r²SCAN gives Mn2Co3Si (P-3m1) a V/N of 11.1 Å^3/atom.
r²SCAN gives B_i in β-NaFeO2-type magnesium tin nitride a ΔV_rel(B_i) of 21.4 Å^3 and a change in total cell magnetisation on addition of one boron atom of 0.00 μB.
As measured, BaNb2O6 (C2221) has a band gap of 3.77 eV (powder, diffuse reflectance). r2SCAN+rVV10 predicts that barium metaniobate (Pmma) has a calculated smallest direct gap of 2.95 eV.
HSEsol gives Mg8Hg8Cd16Se31S (Cm) a calculated Eg (with SOC) of 1.41 eV, a D_calc of 5.74 g/cc and an energy relative to competing phases of 18 meV atom⁻¹.
r2SCAN+rVV10 gives CsPb2I5(105) surface (I4/mcm) a surface energy per unit area of 0.26 J/m².
r²SCAN predicts that CoGa4 (Im-3m) has an E_form of -0.08 eV/atom.
r²SCAN predicts that the (001) surface of Ta2Mo (I4/mmm) has a work function of 3.93 eV.
In the lab, NiTe2 (P-3m1) shows a density of 7.72 g/cm³ (melonite). optB86b-vdW predicts that 1T-nickel ditelluride (P-3m1) has a D_calc of 7.68 g/cc, an energy relative to competing phases of -20 meV atom⁻¹ and a DOS at the Fermi level of 0.57 per eV per atom.
r²SCAN gives Ba3Ga5 (P63/mmc) a D_calc of 5.70 g/cc, an energy relative to competing phases of 40 meV atom⁻¹, an E_coh of 3.05 eV/atom and a DOS at the Fermi level of 0.37 per eV per atom.
r²SCAN predicts that Li4Mn3Fe3Nb2O16 (P1) has a D_calc of 4.57 g/cc, an energy relative to competing phases of 38 meV atom⁻¹ and an E_coh of 5.39 eV/atom.
r2SCAN+U predicts that Cu7InCr8O32 (P-1) has an E_form of -1.41 eV/atom.
r²SCAN predicts that Au6InAl2 (C2/c) has a D_calc of 13.58 g/cc, an energy relative to competing phases of 26 meV atom⁻¹, an E_coh of 3.60 eV/atom and a DOS at the Fermi level of 0.28 per eV per atom.
r²SCAN gives Ti2TcAl (Fm-3m) a shear modulus of elasticity of 72 GPa and an E of 188 GPa.
r²SCAN predicts that Ba4Ga2O7 (P21/c) has an elongation of the Wulff polyhedron of 1.06, a flatness of the Wulff construction of 1.29, a proportion of the equilibrium particle surface occupied by the dominant facet type of 33 %, a weighted surface energy γ̄ (Wulff shape) of 0.74 J/m², a formation energy at a particle size of 5 nm of -2.549 eV/atom and an equilibrium crystal shape (ECS) sphericity Ψ of 0.89.
DD-RSH-CAM with spin-orbit coupling predicts that R-13B1 (Cmc21) has a calculated excess of the smallest direct bandgap over the fundamental bandgap at the DD-RSH-CAM level of 0.00 eV.
the study of doping limits (r2SCAN, against HSE06's band edges) predicts that LiZn2AlSe4 (I-42m) has an n-type Fermi-level pinning position below the conduction band edge of 0.527 eV and a p-type pinning level E_pin − E_VBM of 0.73 eV.